First-principles data

1. HfZr2CN2 (Cmcm): PBE cell volume per atom 12.3 Å^3/atom
2. HfO2 (P42/nmc), (100) surface, 10.8 Å film: PBEsol (remark: doubtful: it includes the strain energy of another functional's geometry) γ_surf 1.15 J/m^2
3. ordered AlSe0.5S0.5 (P-6m2), V_{Se}⁰ defect, 32-atom cell, from the pure elements: r²SCAN+D3(BJ) (remark: doubtful: it includes the strain energy of another functional's geometry) energy of formation 3.42 eV
4. Zn4Si3GeN8 (P1), neutral N vacancy (site 2 of 8), 32-atom cell: r²SCAN theoretical max. energy gap near E_F 1.734 eV, theoretical occupied-unoccupied gap 0.641 eV
5. CuPt-ordered GaP0.5As0.5(11-20) surface (R3m), 8.0 Å film: r²SCAN theoretical band gap 1.44 eV [expt.: bulk GaP0.5As0.5 (alloy, F-43m): band gap 2.05 eV]
6. Ga2AlInO6 (R3): PBEsol harmonic mean of the directional hole effective masses 1.682 m₀, Hill-averaged shear modulus G_H 93.32 GPa, VRH Young's modulus 242.6 GPa, max. Γ phonon freq. (computed cell) 669.9 1/cm, alloy formation enthalpy from the R32 parent compounds GaAlO3 and GaInO3 3.619 meV atom⁻¹, Voigt-Reuss-Hill Poisson ratio ν_VRH 0.300
7. Hf3TaC4 (R-3m), Cl_{C} defect (next to 6 Hf), 1 in 16: PBE density of states within about 0.4 eV of the Fermi energy 0.242 states/eV per atom
8. TiFeSb, (110) film, about 8 Å thick, with Mn for the outermost Ti: LDA theoretical band gap 0.00 eV
9. MgGa2GeN4 (I-4), neutral Ge vacancy, 40-atom cell, from the pure elements: MACE-MPA-0 (machine-learned potential) energy of formation 8.42 eV
10. Ir2NiSi6(100) surface (I4/mmm), 5.9 Å film: r²SCAN work function 4.91 eV
11. MgGeO3 ilmenite(0001) surface, 9.3 Å film: PBEsol E_vac − E_CBM 2.19 eV
12. C40 WSi2(0001) surface, 8.9 Å film: PET-OMat-S (machine-learned potential) γ_surf 1.66 J/m^2
13. Si2CGe(010) surface (Cm), 6.8 Å film: LDA E_vac − E_CBM 4.89 eV
14. SrIrO3 (Cmcm), V_{O}⁰ defect (4-fold site), 30-atom cell, from the pure elements: PBE energy of formation 3.50 eV
15. Au2In3Sn (R3m): PET-OMAD-S (machine-learned potential) formation energy from the elements -0.22 eV/atom
16. GeSi5 (Imm2), neutral Si vacancy (next to 4 Si), 30-atom cell, Si-rich: PBEsol energy of formation 3.50 eV
17. Na2Mn2CS (P4mm): rVV10 density of states within about 0.4 eV of the Fermi energy 0.658 states/eV per atom, DOS spin polarization near E_F -12.49 %, largest atomic spin magnetic moment 1.078 Bohr magnetons
18. 2H-WSSe (P63mc), sheet, 4 layers: PBE+D3(BJ) theoretical band gap 0.00 eV [expt.: WSSe (P3m1): optical gap 1.89 eV (film, 1 layer, 4 K, reflectance contrast and photoluminescence)]
19. CaAl2Si2 (P-3m1), Ga substituting for Al, 16.7% Ga: PBEsol density of states within about 0.4 eV of the Fermi energy 0.162 states/eV per atom
20. LiFeP(100) surface (P4/nmm), 5.5 Å film: WC (remark: doubtful) work function 4.32 eV
21. ordered Ge0.5Si0.5O2(010) surface (P21/c), 6.5 Å film: HSE06@PBE valence band maximum below the vacuum level 9.88 eV
22. Gd2BiO2(101) surface (I4/mmm), 11.2 Å film: PBEsol γ_surf 0.92 J/m^2
23. zinc-blende Si0.5Ge0.5(110) surface, 11.8 Å film, hydrogen-capped: PBE0@PBE theoretical band gap 2.21 eV [expt.: Si0.5Ge0.5 (alloy, amorphous): optical gap 1.43 eV (film, hydrogenated a-Si,Ge:H, about 50 at.% Ge, magnetron sputtered, Tauc plot)]
24. TiAl (P-3m1), (10-10) surface, 10.2 Å film: PBE γ_surf 1.49 J/m^2